La5Ge3 (P63/mcm): theory against experiment

Lattice constant a: calculated: BLYP 9.129 Å; vdW-DF3-opt2 8.964 Å; PBE+D3 8.949 Å; r²SCAN 9.024 Å; LDA 8.873 Å; BEEF-vdW 9.056 Å; optB86b-vdW 8.963 Å; revPBE+D3 8.928 Å; rev-vdW-DF2 8.975 Å; PBE 9.034 Å; r2SCAN+D3 8.99 Å; PBEsol 8.92 Å; PBE0 9.019 Å; HSE06 9.027 Å | lab: 8.96 Å (hexagonal); 8.958 Å (Mn5Si3 type, x-ray diffraction); 8.941 Å
Band gap: calculated: PBE+D3(BJ) 0.00 eV; r2SCAN+D3(BJ) 0.00 eV; r2SCAN+rVV10 0.00 eV; r²SCAN 0.00 eV; PBE 0.00 eV; LDA 0.00 eV; PBEsol 0.00 eV | lab: 0 eV (metallic, no gap)
Lattice constant c: calculated: PBE 6.938 Å; r2SCAN+D4 6.921 Å; PBE0 6.985 Å; AM05 6.772 Å; r2SCAN+rVV10 6.887 Å; LDA 6.625 Å; rev-vdW-DF2 6.836 Å; revTPSS 6.794 Å; r²SCAN 6.975 Å; PBEsol 6.756 Å; RPBE 7.033 Å; r2SCAN+D3 6.885 Å; r2SCAN0 6.96 Å; PBE+D3 6.773 Å | lab: 6.893 Å (polycrystal, powder X-ray diffraction); 6.795 Å (Mn5Si3 type, x-ray diffraction); 6.8 Å (hexagonal)